{"compound": "InGaZnO4", "space_group": "R3m", "method": "DFT-LDA", "calculated band gap [eV]": 1.29, "expt.": "InGaZnO4 (R-3m): band gap 3.5 eV (single crystal)"}
{"compound": "InGaAlN3", "space_group": "#186", "method": "hybrid DFT (HSE06)", "calculated smallest direct gap [eV]": 2.101}
{"compound": "barium tetrafluorostannate (BaSnF4)", "space_group": "#129", "system": "under uniaxial strain of +3% in the [110] direction", "method": "PBE+D3(BJ)", "calculated band gap [eV]": 3.39}
{"compound": "Ni7Zn6Ge2", "space_group": "#227", "method": "DFT (PBE)", "volume [Å³/atom]": 12.7}
{"compound": "ordered Ca0.75Sr0.25", "space_group": "#221", "method": "MACE-MPA-0 (machine-learned potential)", "volume [Å³/atom]": 45.4}
{"compound": "GeSi3", "space_group": "P2/m", "system": "-2.4% biaxial strain in the (100) plane, other dimensions held", "method": "DFT (r2SCAN)", "remark": "without LO-TO splitting", "highest zone-center phonon frequency [cm-1]": 531, "expt.": "Si0.75Ge0.25 (diamond-type random alloy, Fd-3m): highest zone-centre phonon 502 cm⁻¹ (film, 300 K, Raman scattering)"}
{"compound": "BaInBi", "space_group": "#109", "method": "WC", "calculated band gap [eV]": 0.00}
{"compound": "GeSi2O6", "space_group": "#5", "system": "under uniaxial strain of +1.5% in the [001] direction", "method": "PET-OMAD-S (machine-learned potential)", "volume [Å³/atom]": 13.2}
{"compound": "cubic CuRh2O4", "system": "under uniaxial strain of -0.75% in the [110] direction", "method": "DFT (PBEsol)", "volume [Å³/atom]": 10.9, "expt.": "unstrained CuRh2O4 (I41/amd): volume 10.76 Å³/atom (295 K, diffraction)"}
{"compound": "CaZn2P2", "space_group": "#164", "system": "(10-10)-plane biaxial strain: +3%, cell clamped out of plane", "method": "MACE-MPA-0+D3(BJ) (machine-learned potential)", "remark": "without LO-TO splitting", "highest zone-center phonon frequency [cm-1]": 276}
{"compound": "CdZnS2", "space_group": "P-4m2", "system": "on the lattice of CdZnSe2", "method": "DFT (r2SCAN)", "hole mass (harmonic mean over directions) [m_e]": 0.361}
{"compound": "double perovskite strontium zinc tungstate", "space_group": "#14", "system": "(001) plane strained biaxially by +2%", "method": "DFT-LDA", "mean in-plane stress, positive in tension [GPa]": 3.978}
{"compound": "Ti2MoFe", "space_group": "#10", "system": "under uniaxial strain of +1% in the [001] direction", "method": "EAM (force field)", "volume [Å³/atom]": 15.4}
{"compound": "In2AlSbAs2", "space_group": "P3m1", "method": "MACE-MPA-0 (machine-learned potential)", "remark": "without LO-TO splitting", "highest zone-center phonon frequency [cm-1]": 317}
{"compound": "A-type yttrium oxide", "space_group": "#164", "system": "at a pressure of 10 GPa", "method": "DFT (PBE)", "calculated band gap [eV]": 4.27, "expt.": "Y2O3 (cubic, Ia-3) at ambient pressure: band gap 5.6 eV"}
{"compound": "HfSSe", "space_group": "#156", "system": "under uniaxial strain of +4.5% in the [0001] direction", "method": "PBE+D3(BJ)", "remark": "without LO-TO splitting", "highest zone-center phonon frequency [cm-1]": 303}
{"compound": "ordered AlP0.5As0.5", "space_group": "#160", "method": "PBE+D3(BJ)", "hole mass (harmonic mean over directions) [m_e]": 0.283, "shear modulus (Hill average) [GPa]": 43.27, "Young's modulus (Hill average) [GPa]": 109.6, "elastic constant C11 [GPa]": 144.8, "elastic constant C12 [GPa]": 49.73}
{"compound": "CuZnO2", "space_group": "#115", "method": "LAK", "density of states within about 0.2 eV of the Fermi level [states/eV per atom]": 0.378, "mean Fermi velocity [10⁵ m/s]": 2.404, "spin polarisation near the Fermi level [%]": -98.77, "largest spin moment on one atom [μB]": 0.622}
{"compound": "WMoS3Se", "space_group": "P3m1", "method": "r²SCAN+rVV10", "calculated band gap [eV]": 0.84}
{"compound": "NiAl7", "space_group": "#139", "system": "(001) plane strained biaxially by +3.6%", "method": "PET-OMAD-S (machine-learned potential)", "volume [Å³/atom]": 15.5}
{"compound": "GaInO3", "space_group": "#160", "method": "RPBE", "remark": "doubtful: it relaxed to a cell whose proportions differ from the given one's by over 8%", "hole mass (harmonic mean over directions) [m_e]": 3.123}
{"compound": "InAlS3", "space_group": "R32", "method": "DFT-LDA", "elastic Debye temperature [K]": 380.2}
{"compound": "CsPbClI2", "space_group": "#47", "method": "WC", "calculated band gap [eV]": 2.29}
{"compound": "HfSnS2Se2", "space_group": "C2", "method": "DFT (PBEsol)", "hole mass (harmonic mean over directions) [m_e]": 0.798, "shear modulus (Hill average) [GPa]": 6.97, "Young's modulus (Hill average) [GPa]": 17.57, "Poisson's ratio (Hill average)": 0.261, "longitudinal speed of sound in a polycrystal [km/s]": 2.088}